{"formula": "sodium aluminum molybdate", "sg": "C2/c, no. 15", "xc": "r2SCAN", "cell volume per atom [Å³ per atom]": 14.0, "measured": "volume = 14.07 Å³/atom (diffraction)"}
{"formula": "intermetallic La2Bi", "sg": "I4/mmm, no. 139", "xc": "PBE", "cell volume per atom [Å³ per atom]": 34.5}
{"formula": "intermetallic Co2NiGa3", "sg": "P21/m, no. 11", "xc": "r2SCAN", "cell volume per atom [Å³ per atom]": 11.8}
{"formula": "Nb6Mo3O18(SeO3)4(SeO4)2", "sg": "C2, no. 5", "xc": "HSE06+D3", "cell volume per atom [Å³ per atom]": 14.0}
{"formula": "Cs2CF6", "sg": "P-4", "xc": "r2SCAN", "cell volume per atom [Å³ per atom]": 21.5}
{"formula": "titanium aluminum germanide (Ti10Al3Ge3)", "sg": "P-62m, no. 189", "xc": "r2SCAN", "cell volume per atom [Å³ per atom]": 16.5}
{"formula": "lead tin oxide (PbSn2O6)", "sg": "P-31m, no. 162", "xc": "r²SCAN+rVV10", "cell volume per atom [Å³ per atom]": 12.5}
{"formula": "Zr2Si2AsTe", "sg": "I4/mmm, no. 139", "xc": "r2SCAN", "cell volume per atom [Å³ per atom]": 21.2}
{"formula": "rutile MgF2", "sg": "P42/mnm", "xc": "r2SCAN", "cell volume per atom [Å³ per atom]": 10.8, "measured": "volume = 10.73 Å³/atom (diffraction)"}
{"formula": "Ra2SiS4", "sg": "P21/m, no. 11", "xc": "r2SCAN", "cell volume per atom [Å³ per atom]": 29.1}
{"formula": "intermetallic CaPd6Cd", "sg": "Pmma, no. 51", "xc": "r2SCAN", "cell volume per atom [Å³ per atom]": 16.5}
{"formula": "C15b ZrNi5", "xc": "r2SCAN", "cell volume per atom [Å³ per atom]": 12.2}
{"formula": "lanthanum tetraboride", "sg": "P4/mbm, no. 127", "xc": "r2SCAN", "cell volume per atom [Å³ per atom]": 11.2, "measured": "volume = 11.21 Å³/atom (diffraction)"}
{"formula": "intermetallic Ba2IrGa", "sg": "P-3m1, no. 164", "xc": "r2SCAN", "cell volume per atom [Å³ per atom]": 31.7}
{"formula": "SrSeF", "sg": "Cmce, no. 64", "xc": "vdW-DF3-opt2", "cell volume per atom [Å³ per atom]": 21.6}
{"formula": "cadmium dichloride", "sg": "R-3m, no. 166", "xc": "r²SCAN+rVV10", "cell volume per atom [Å³ per atom]": 24.7, "measured": "volume = 24.94 Å³/atom (diffraction)"}